DFT results

1. tetragonal ThN2 [I4/mmm]: r²SCAN volume 13.2 Å³ per atom
2. orthorhombic YIn11N12 [Pmc2_1]: r2SCAN+rVV10 volume 15.7 Å³ per atom
3. tetragonal OsBeSi [I4mm]: r²SCAN volume 11.3 Å³ per atom
4. orthorhombic Ti4N3 [Cmmm]: r²SCAN volume 10.8 Å³ per atom
5. Al2WO6 [P-31m]: r²SCAN volume 9.3 Å³ per atom
6. MoO3 [Pmc21]: r2SCAN+rVV10 volume 14.1 Å³ per atom [observed: MoO3 (Pnma): volume = 12.69 Å³/atom (diffraction)]
7. monoclinic Y5NbMo2O16 [P2/c]: GGA-PBEsol volume 12.3 Å³ per atom
8. Ni2BeSi [Fm-3m]: GGA-PBEsol volume 9.8 Å³ per atom
9. triclinic K3V5O14 [P-1]: r2SCAN+rVV10 volume 15.0 Å³ per atom [observed: K3V5O14 (P31m): volume = 14.72 Å³/atom (100 K, diffraction)]
10. monoclinic Mn3SbTe2 [Cm]: r²SCAN volume 30.9 Å³ per atom
11. tetragonal LaCoBN [P4/nmm]: r²SCAN volume 12.8 Å³ per atom
12. rhombohedral CaGd2ThAs4 [R-3m]: r2SCAN+rVV10 volume 26.3 Å³ per atom
13. Cu2GaAlSe4 [Pc]: r²SCAN volume 21.7 Å³ per atom
14. rhombohedral Na2InIrS4 [R-3m]: r2SCANh volume 19.1 Å³ per atom
15. tetragonal CdBeTe2 [P-4m2]: r²SCAN volume 28.5 Å³ per atom
16. cubic CoAsTe [P2_13]: r2SCAN+rVV10 volume 17.7 Å³ per atom
17. orthorhombic Si2ON2 [Pbcn]: r²SCAN volume 11.9 Å³ per atom [observed: Si2ON2 (Cmc21): volume = 11.81 Å³/atom (diffraction)]
18. Mg2GaSbN4 [Pmn21]: r²SCAN volume 12.8 Å³ per atom
19. Bi3SnO7 [C2221]: r²SCAN volume 14.6 Å³ per atom
20. FeRh15O24 [P1]: r2SCAN+U volume 10.1 Å³ per atom
21. rhombohedral K2YHf2O2N3 [R-3m]: r²SCAN volume 14.6 Å³ per atom
22. LiTiO(PO4) [Pnma]: r²SCAN volume 10.7 Å³ per atom [observed: volume = 10.67 Å³/atom (diffraction)]
23. hexagonal CoNi3 [P6_3/mmc]: OFR2 volume 10.4 Å³ per atom
24. rhombohedral GdCoO3 [R-3c]: r²SCAN volume 10.4 Å³ per atom